DFT results

Formula	Space group	Case	Method	Remark	Result	measured
Pb3ZrO5	Pca21	-	r²SCAN+rVV10	-	calculated electronic band gap 1.5 eV	-
Co-Ru compound CoRu<sub>7</sub>	P-6m2, No. 187	-	r2SCAN	-	calculated electronic band gap 0.0 eV	-
yttrium cobalt silicide YCoSi<sub>2</sub>	Cmcm, No. 63	(110)-oriented surface, treated as non-magnetic	r2SCAN	-	specific surface energy 1.6 J m-2	-
Ca<sub>2</sub>HfMnC<sub>2</sub>N<sub>2</sub>	P6<sub>3</sub>/mmc, No. 194	double counting: fixed, bands: r2scan, kelvin: 600	r²SCAN+DMFT at 600 K with a fixed double counting	-	magnetic-ion character at the poorer band edge in DMFT, set to 0 if gapless or if a wide band determines the gap 0.00 %	-
iron tin germanide Fe<sub>3</sub>Sn<sub>6</sub>Ge	C2/m, No. 12	-	r2SCAN	-	cell volume per atom 20 Å3/atom	-
lithium calcium nickel oxide Li<sub>2</sub>CaNiO<sub>3</sub>	R3m, No. 160	-	r2SCAN	-	mass density 3.90 g/cm³; formation energy ΔE<sub>cp</sub> relative to the most competing phases 60 meV atom⁻¹; atomisation energy per atom 4.69 eV per atom	-
Zn3MnVN4	P1	-	r2SCAN	-	calculated electronic band gap 0.0 eV	-
In<sub>4</sub>As<sub>2</sub>Se<sub>3</sub>	P2<sub>1</sub>, No. 4	-	r²SCAN+rVV10	-	mass density 5.45 g/cm³; formation energy ΔE<sub>cp</sub> relative to the most competing phases 13 meV atom⁻¹; atomisation energy per atom 3.28 eV per atom	-
scheelite-type CaMoO<sub>4</sub>(001)	-	-	r2SCAN	-	valence band maximum below the vacuum level 7.7 eV	-
cobalt palladium selenide CoPdSe<sub>2</sub>	P4<sub>2</sub>/mmc, No. 131	-	PBEsol	-	mass density 6.72 g/cm³; formation energy ΔE<sub>cp</sub> relative to the most competing phases 197 meV atom⁻¹; electronic DOS g(E<sub>F</sub>) 0.64 per eV per atom	-
strontium ruthenium oxide SrRuO<sub>5</sub>	P2<sub>1</sub>/c, No. 14	-	r2SCAN	-	heat of formation -1.5 eV per atom	-
yttrium platinum chromium oxide YPtCrO<sub>5</sub>	Pmn2<sub>1</sub>, No. 31	-	r²SCAN+U	-	calculated smallest direct band-gap energy E<sub>g</sub>,dir 1.87 eV	-
chromium hafnium nitride CrHf<sub>3</sub>N<sub>5</sub>	Cmcm, No. 63	-	a learned potential, harmonic, on a structure that the potential relaxed and DFT didn't	-	wavenumber of the lowest-lying q = 0 optical phonon computed with an ML potential (negative for an unstable mode) 58 cm^-1; MLIP highest zone-center phonon frequency without the non-analytical correction 745 cm^-1; lowest cell-doubling zone-boundary phonon frequency (MLIP, imaginary modes shown as negative) 37 cm^-1; frequency of the most unstable phonon mode with a machine-learned interatomic potential (negative, or 0 if all modes are stable) 0 cm^-1; maximum phonon frequency (machine-learning potential) 745 cm^-1; first moment of the normalised phonon DOS from a machine-learned potential 380 cm^-1	-
scandium hafnium nitride ScHf<sub>3</sub>N<sub>5</sub>	P2<sub>1</sub>/m, No. 11	-	r2SCAN	-	calculated electronic band gap 0.3 eV	-
Mo-Cr-Ni compound MoCrNi<sub>6</sub>	P4/mmm, No. 123	-	r2SCAN	-	elastic shear modulus 106 GPa; Young's modulus 273 GPa	-
ordered Sr<sub>0.4</sub>Ca<sub>0.6</sub>O	P-3m1, No. 164	-	r2SCAN	-	cell volume per atom 15 Å3/atom	-
Li2MgTi3Sb2Te3	P63mc	-	r2SCAN	-	calculated electronic band gap 0.0 eV	-
S	P3221	-	r²SCAN+D4	-	mass density 2.19 g/cm³; formation energy ΔE<sub>cp</sub> relative to the most competing phases 25 meV atom⁻¹	S (octahedral (orthorhombic), Fddd): density 2.07 g/cm³ (273 K)
nickel aluminum tantalum oxide NiAlTaO<sub>6</sub>	Pnn2, No. 34	-	r²SCAN+U	-	heat of formation -2.4 eV per atom	-
vanadium zinc silicide V<sub>2</sub>ZnSi<sub>3</sub>	C2, No. 5	-	r2SCAN	-	total magnetic moment per atom 0.0 μ_B/atom	-
magnesium platinum molybdenum oxide MgPtMoO<sub>6</sub>	P-1, No. 2	-	r²SCAN+rVV10	-	total magnetic moment per atom 0.0 μ_B/atom	-
lithium niobium oxide Li<sub>3</sub>NbO<sub>4</sub>	P-1, No. 2	-	r2SCAN	-	cell volume per atom 11 Å3/atom	Li3NbO4 (C2/m): volume 9.39 Å³/atom (20 K, diffraction)
Mo4C	Pmn21	-	r2SCAN	-	heat of formation 0.0 eV per atom	-
cobalt gallium vanadium telluride CoGa<sub>2</sub>VTe<sub>6</sub>	P3m1, No. 156	-	HSE06+D3	the magnetic order is undecided	max. atomic moment 2.55 μB; magnetisation μ<sub>0M</sub> 0.09 T; energy gain of the FM state over the most stable alternative spin configuration -14 meV per magnetic atom	-
zinc vanadium oxide Zn<sub>3</sub>VO<sub>5</sub>	C2/m, No. 12	-	r²SCAN+U	-	total magnetic moment per atom 0.0 μ_B/atom	-
Rb<sub>2</sub>Se<sub>2</sub>O<sub>7</sub>	P1, No. 1	-	r2SCAN	-	elastic shear modulus 8 GPa; Young's modulus 21 GPa	-
ordered Sc<sub>0.5</sub>Ga<sub>0.5</sub>N	Pmn2<sub>1</sub>, No. 31	-	r2SCAN	-	mass density 5.18 g/cm³; formation energy ΔE<sub>cp</sub> relative to the most competing phases 32 meV atom⁻¹; atomisation energy per atom 5.50 eV per atom	-
silver scandium sulfide AgScS<sub>2</sub>	C2, No. 5	(10-1)-oriented surface	r2SCAN	-	valence band maximum below the vacuum level 5.5 eV	-
Rb<sub>3</sub>Cu<sub>2</sub>Br<sub>3</sub>Cl<sub>6</sub>	R-3c, No. 167	-	r2SCAN	-	max. atomic moment 0.75 μB; magnetisation μ<sub>0M</sub> 0.00 T; energy gain of the FM state over the most stable alternative spin configuration -34 meV per magnetic atom	-
SrCoMoN3	P21/c	-	r²SCAN+rVV10	-	calculated smallest direct band-gap energy E<sub>g</sub>,dir 0.24 eV	-
WMo2B2	Cmmm	-	r2SCAN	-	elastic shear modulus 192.2 GPa; Young's modulus 482 GPa	-
zirconium selenide Zr<sub>3</sub>Se<sub>5</sub>	P3m1, No. 156	-	r²SCAN+rVV10	-	cell volume per atom 24 Å3/atom	-